Calculated properties

Task: estimate the DFT (r2SCAN) result for Rb$_2$Cd$_2$SbBi in P4mm.
Answer: volume 35 A^3/atom

Task: estimate the PET-OMat-S (machine-learned potential) result for ordered W$_{0.5}$Mo$_{0.5}$Rh in P4/mmm.
Answer: volume 15 A^3/atom

Q: What does DFT (r2SCAN) give for NbMoNi6 in P-3m1 (2 + 2 superlattice)?
A: The volume is 12 A^3/atom.

Task: estimate the DFT (r2SCAN) result for the Cd-Al-Pd compound CdAlPd$_2$ in Fm$\bar{3}$m.
Answer: volume 16 A^3/atom

Q: What does OFR2 give for AlSb in P63/mmc?
A: The volume is 23 A^3/atom.
Experiment gives AlSb (F-43m) a volume of 28.86 Å³/atom (diffraction).

Task: estimate the DFT (r2SCAN) result for Mg4RhNiAuAg in R-3m (2 + 2 superlattice).
Answer: volume 16 A^3/atom

Q: What does DFT (r2SCAN) give for the tin lead telluride SnPbTe$_2$ in P4/nmm (superlattice period 2 + 2)?
A: The volume is 34 A^3/atom.

Q: What does MACE-MPA-0 (machine-learned potential) give for the Hf-Cr-Zn-Cd compound Hf$_4$Cr$_2$ZnCd in Pmmm (superlattice period 1 + 1)?
A: The volume is 18 A^3/atom.

Task: estimate the DFT (PBEsol) result for MgCdTe2 in P4/mmm.
Answer: volume 27 A^3/atom

Task: estimate the DFT (PBEsol) result for the ruthenium nickel aluminum carbide Ru$_2$Ni$_4$Al$_2$C in P4/mmm.
Answer: volume 11 A^3/atom

Q: What does BEEF-vdW give for Ta3Ag in P4/mmm?
A: The volume is 18 A^3/atom.

Task: estimate the DFT (PBEsol) result for the cesium gold selenide CsAuSe$_2$ in P4/mbm.
Answer: volume 32 A^3/atom